Simulation summary

Q: What does DFT (LDA) give for trigonal Mg6S4TeSe (No. 143) ((0001) biaxial strain, ε = -2.4%)?
A: The calculated bandgap energy is 2.32 eV.

Task: estimate the DFT-PBEsol result for tetragonal CdCuS2 (No. 115).
Answer: calculated bandgap energy 0.00 eV

Q: What does DFT-r2SCAN give for tetragonal Ti3C2F (No. 115) (shear strain of +3.38% between the [100] and [001] directions)?
A: The calculated bandgap energy is 0.00 eV.

Q: What does HSEsol give for monoclinic HfSi3O8 (No. 12)?
A: The calculated bandgap energy is 5.13 eV.

Task: estimate the r2SCAN+D3(BJ) result for orthorhombic MoVTa2S8 (No. 25).
Answer: calculated bandgap energy 0.00 eV

Q: What does GW (G₀W₀@PBEsol) give for Ga2PAs (P3m1) (+1.5% shear strain between [11-20] and [1-100])?
A: The calculated bandgap energy is 1.46 eV.
When unstrained Ga2PAs (alloy, F-43m) is measured, the band gap is 2.0 eV (300 K).

Q: What does DFT-r2SCAN give for Sn2CO6 (C222)?
A: The calculated bandgap energy is 2.06 eV.

Task: estimate the revPBE result for low quartz (silicon(IV) oxide).
Answer: calculated bandgap energy 5.82 eV
When SiO2 (P3221) is measured, the band gap is 9.0 eV (quartz, approximate).

Q: What does DFT-PBEsol give for orthorhombic AlGa3N2P2 (No. 35) ((001) biaxial strain, ε = +3.6%)?
A: The calculated bandgap energy is 0.00 eV.

Task: estimate the HSE06@PBE result for wurtzite zinc monosulfide.
Answer: calculated bandgap energy 3.46 eV
In the lab, it shows a band gap of 3.91 eV (2H, 2 K, gap at Gamma).

Q: What does HSE06@PBE give for orthorhombic SnGeO4 (No. 65) (shear strain of +3.6% between the [001] and [010] directions)?
A: The calculated bandgap energy is 2.76 eV.

Task: estimate the DFT-PBEsol result for monoclinic Ti2SiGe (No. 12) ((010) biaxial strain, ε = -2.4%).
Answer: calculated bandgap energy 0.00 eV

Q: What does GW (G₀W₀@PBE) give for Ga4PAs3 (P-4m2)?
A: The calculated bandgap energy is 1.57 eV.
Experiment gives Ga4PAs3 (alloy, F-43m) a band gap of 1.72 eV (film, photoluminescence).

Q: What does DFT-PBE give for rhombohedral TaNb2VC4 (No. 160) (uniaxially strained by +0.5% along [0001])?
A: The calculated bandgap energy is 0.00 eV.

Q: What does HSE06+D3(BJ) give for monoclinic ZrHfSiGeO8 (No. 8)?
A: The calculated bandgap energy is 5.39 eV.

Q: What does GW (G₀W₀@PBE) give for monoclinic Mo4S6SeTe (No. 6) (under an applied pressure of 8 GPa)?
A: The calculated bandgap energy is 0.45 eV.

Q: What does DFT (LDA) give for cinnabar-type mercury(II) telluride?
A: The calculated bandgap energy is 0.61 eV.
Experimentally, HgTe (phase not stated) has a band gap of 0.0 eV (zero-gap material).

Q: What does revTPSS give for trigonal GaAl3N4 (No. 156) (shear strain of +4.5% between the [1-100] and [0001] directions)?
A: The calculated bandgap energy is 2.98 eV.
In experiments on GaAl3N4 (alloy, P63mc), the band gap is 5.2 eV (film, doped, 295 K, photoluminescence).

Q: What does DFT-r2SCAN give for a nanosheet of NbLuS6 (-1.5% in-plane uniaxial strain perpendicular to the shortest lattice vector)?
A: The calculated bandgap energy is 0.00 eV.

Q: What does HSE06@PBE give for hexagonal CdS (cadmium monosulfide) (No. 186)?
A: The calculated bandgap energy is 2.06 eV.
When CdS (phase not stated) is measured, the band gap is 2.5 eV (macroscopic crystal).

Task: estimate the PBE+rVV10L result for monoclinic PbLi2O2 (No. 15).
Answer: calculated bandgap energy 2.32 eV

Task: estimate the DFT (LDA) result for Zn2SSe (P3m1).
Answer: calculated bandgap energy 1.16 eV

Task: estimate the DFT (LDA) result for orthorhombic Ru2AsSe (No. 25).
Answer: calculated bandgap energy 0.00 eV

Q: What does WC give for tetragonal ZrHfN2 (No. 123) ((001) biaxial strain, ε = +0.8%)?
A: The calculated bandgap energy is 0.00 eV.

Q: What does DFT-PBE give for rutile HfO2 (P42/mnm)?
A: The calculated bandgap energy is 4.04 eV.
Experimentally, HfO2 (phase not stated) has a band gap of 5.8 eV (approximate value).

Q: What does GFN1-xTB (tight binding) give for rhombohedral Si3C (No. 160) (-3% [0001] uniaxial strain, lateral dimensions fixed) (remark: doubtful: it relaxed to a cell whose proportions differ from the given one's by over 8%)?
A: The calculated bandgap energy is 0.00 eV.

Task: estimate the DFT (LDA) result for monoclinic Cu2AgCo (No. 12) ((001) biaxial strain, ε = +3%).
Answer: calculated bandgap energy 0.00 eV

Task: estimate the DFT-PBEsol result for tetragonal CuAg (No. 123) (uniaxially strained by +1.5% along [001]).
Answer: calculated bandgap energy 0.00 eV

Q: What does r2SCAN+rVV10 give for trigonal Mo3WS7Se (No. 156) ((0001) biaxial strain, ε = +1%)?
A: The calculated bandgap energy is 0.39 eV.

Task: estimate the DFT (LDA) result for tetragonal Ca4SbBiO (No. 107).
Answer: calculated bandgap energy 0.69 eV

Q: What does HSE06@PBE give for Pb2P2O7 (P21/c) (+4.5% biaxial strain in the (001) plane)?
A: The calculated bandgap energy is 5.21 eV.

Task: estimate the HSEsol result for zinc-blende SiGe (No. 216).
Answer: calculated bandgap energy 1.06 eV
Measurements on Si0.5Ge0.5 (alloy, amorphous) find an optical gap of 1.43 eV (film, hydrogenated a-Si,Ge:H, about 50 at.% Ge, magnetron sputtered, Tauc plot).